1. MgSnS3 (Pnma): GGA-PBEsol lowest optical phonon at the zone centre (negative if imaginary) -105.3 cm⁻¹
2. La2H2ClI3 (P3m1): r²SCAN+D3(BJ) (remark: without LO-TO splitting) top optical phonon 933 cm⁻¹
3. CuAgGe2N2O2 (Pm): GGA-PBEsol longitudinal speed of sound in a polycrystal 4.799 km/s, transverse speed of sound in a polycrystal 2.761 km/s, elastic Debye temperature 379.7 K
4. trigonal Ir1 K1 S2 (P-3m1): PBEsol on HSE06 bands + spin-orbit coupling electron mobility at 300 K (mean over directions) 102.3 cm²/(V s), electron mobility at 300 K (in the basal plane) 127.4 cm²/(V s), electron mobility at 300 K (along c) 52.07 cm²/(V s), hole mobility at 300 K (mean over directions) 22.43 cm²/(V s), hole mobility at 300 K (in the basal plane) 26.43 cm²/(V s), hole mobility at 300 K (along c) 14.44 cm²/(V s)
5. rhombohedral gallium nitride (GaN) (R3m), +1.6% biaxial strain in the (0001) plane: r²SCAN static permittivity 10.3 [experiment: unstrained GaN (P63mc): static permittivity = 8.9 (300 K)]
6. rhombohedral molybdenum mononitride (MoN) (R3m): GGA-PBEsol volume 9.8 Å³ per atom [experiment: MoN (P63mc): volume = 10.01 Å³/atom (diffraction)]
7. trigonal Co2 Ni1 Si2 (P3m1): HSE03 density of states within about 0.2 eV of the Fermi level 0.306 states/eV per atom, shear modulus (Hill average) 89.26 GPa, Young's modulus (Hill average) 235.4 GPa, elastic constant C11 361.3 GPa, elastic constant C12 204.5 GPa, elastic constant C13 91.65 GPa
8. tetragonal Mo8 Ta1 (I4/mmm), at 3 GPa: GGA-PBEsol (remark: without LO-TO splitting) top optical phonon 279 cm⁻¹
9. orthorhombic Cu1 Ru2 Ti6 Zn3 (Cmmm): GGA-PBEsol density of states within about 0.4 eV of the Fermi level 0.725 states/eV per atom, shear modulus (Hill average) 55.47 GPa, Young's modulus (Hill average) 148.7 GPa, highest zone-centre vibration of the computed cell 291.1 cm⁻¹, energy of mixing from Ti2RuZn and Ti2CuZn in the P4/mmm structure -2.101 meV/atom, Poisson's ratio (Hill average) 0.341
10. triclinic ordered YCuSnSe2.5S0.5 (P1): SevenNet-l3i5 (machine-learned potential) volume 24.3 Å³ per atom
11. trigonal Hg1 Si1 Te1 (P3m1): r²SCAN+rVV10 (remark: doubtful: two programs disagree under rVV10) lattice constant c 5.427 Å
12. trigonal C2 In2 Ta1 Ti3 (P3m1): r²SCAN energy of formation -0.77 eV per atom
13. tetragonal B1 N2 Na2 Rb1 (I4/mmm): PET-MAD-S 1.6 (machine-learned potential) shear modulus (Hill average) 18.93 GPa, Young's modulus (Hill average) 49.79 GPa, elastic constant C11 81.42 GPa, elastic constant C12 22.21 GPa, elastic constant C13 30.66 GPa, elastic constant C33 74.43 GPa
14. tetragonal Al4 Cu1 Ti1 (P4/mmm): r²SCAN density of states within about 0.2 eV of the Fermi level 0.574 states/eV per atom, Drude plasma energy (mean over directions) 4.968 eV, Drude plasma energy (in the basal plane) 5.356 eV, Drude plasma energy (along c) 4.082 eV, resistivity times mean free path, ρλ (mean over directions) 12.39 10⁻¹⁶ Ω m², resistivity times mean free path, ρλ (in the basal plane) 10.79 10⁻¹⁶ Ω m²
15. tetragonal Cu1 In3 Sb2 Te2 (P-4m2): HISS calculated smallest direct gap 0.906 eV, hole mass (harmonic mean over directions) 0.154 m_e
16. monoclinic Be1 Cu1 In1 Se3 (Cm): HSE06 calculated smallest direct gap 1.427 eV
17. orthorhombic Ag1 Br1 I2 K2 (Immm): TASK mean electron mass 0.52 electron masses
18. AgGe (Cmcm): HISS+SOC calculated band gap 0.00 eV
19. rhombohedral ordered Cd0.2Hg0.2Zn0.6S (R3m): PET-OMAD-S (machine-learned potential) lowest optical phonon at the zone centre (negative if imaginary) 26.65 cm⁻¹, mean lattice thermal conductivity at 300 K 2.998 W/(m K), lattice thermal conductivity across the c axis at 300 K 3.991 W/(m K), mean lattice thermal conductivity at 300 K with a single isotope of each element 3.110 W/(m K)
20. V2Fe (P-3m1), at 2.5 GPa: HSE06 (remark: without LO-TO splitting) top optical phonon 332 cm⁻¹
21. rhombohedral ordered Mg0.5Zn0.5Se (R3m), -3% biaxial strain in the (0001) plane: r²SCAN energy relative to the unstrained cell 15.67 meV/atom, mean in-plane stress, positive in tension -3.500 GPa
22. Zr2InAl (P4/mmm), -0.5% biaxial strain in the (100) plane: HSE06 lowest optical phonon at the zone centre (negative if imaginary) 102.7 cm⁻¹
23. trigonal S2 Te4 Ti3 (P3m1): rVV10 (remark: without LO-TO splitting) top optical phonon 314 cm⁻¹
24. ZnGa2HfN4 (I-42m): r²SCAN mean electron mass 0.36 electron masses
25. RbCsMgBrCl3 (I4mm): r²SCAN (remark: without LO-TO splitting) top optical phonon 251 cm⁻¹
26. TaW5Nb2 (I4/mmm): PET-OMat-S (machine-learned potential) shear modulus (Hill average) 83.30 GPa, Young's modulus (Hill average) 224.7 GPa, elastic constant C11 382.0 GPa, elastic constant C12 181.0 GPa, elastic constant C13 181.7 GPa, elastic constant C33 380.2 GPa
27. triclinic gallium trichloride (GaCl3) (P-1), at 1.5 GPa: evGW@r²SCAN calculated smallest direct gap 7.525 eV
28. monoclinic C2 Li1 O2 (C2/m), -1% biaxial strain in the (010) plane: r²SCAN volume 10.8 Å³ per atom
29. orthorhombic B3 N5 Sc2 (Imm2): TPSSh calculated band gap 0.21 eV
30. rhombohedral C4 Ta1 Ti2 W1 (R3m): GGA-PBEsol volume 10.2 Å³ per atom
31. tetragonal Nb2 Sc1 Si1 (P4/mmm): HISS density of states within about 0.2 eV of the Fermi level 0.589 states/eV per atom
32. TiSn3C4 (R3m): SCAN+rVV10 energy of formation 0.54 eV per atom